First-principles data

LaAgAu in P-62m by r2SCAN -> mean atomic volume 24.2 Å³ per atom
FeRhIr in No. 38 by r2SCAN -> mean atomic volume 13.5 Å³ per atom
Ni6MoO8 in No. 225 by r2SCAN+U -> mean atomic volume 10.0 Å³ per atom
lead bismuth oxyiodide in No. 63 by r2SCAN -> mean atomic volume 22.9 Å³ per atom
Fe6GaGe in No. 225 by r2SCAN -> mean atomic volume 12.1 Å³ per atom
TlAgS in No. 63 by r2SCAN -> mean atomic volume 26.2 Å³ per atom
LaNiPt4 in P-6m2 by r2SCAN -> mean atomic volume 17.8 Å³ per atom
Cu2HgHfTe4 in No. 111 by r2SCAN+rVV10 -> mean atomic volume 28.9 Å³ per atom
Zr5CuSn3 in P63/mcm by r2SCAN -> mean atomic volume 21.1 Å³ per atom
LiPbF3 in No. 148 by r2SCAN+rVV10 -> mean atomic volume 15.2 Å³ per atom
CuScS2 in No. 156 by r2SCAN+rVV10 -> mean atomic volume 17.9 Å³ per atom; vs lab value: volume 18.40 Å³/atom (diffraction)
Fe5Rh7 in P4/mmm by r2SCAN -> mean atomic volume 13.6 Å³ per atom
Na3Li(SO4)2 in No. 5 by PBEsol -> mean atomic volume 14.5 Å³ per atom
Rb2LiDyBr6 in No. 225 by r2SCAN+rVV10 -> mean atomic volume 32.0 Å³ per atom; vs lab value: Rb2LiDyBr6 (I4/mmm): volume 32.70 Å³/atom (diffraction)
Cs4HfTe4 in No. 215 by PBE -> mean atomic volume 52.6 Å³ per atom
LaYFe4 in F-43m by PBE -> mean atomic volume 16.8 Å³ per atom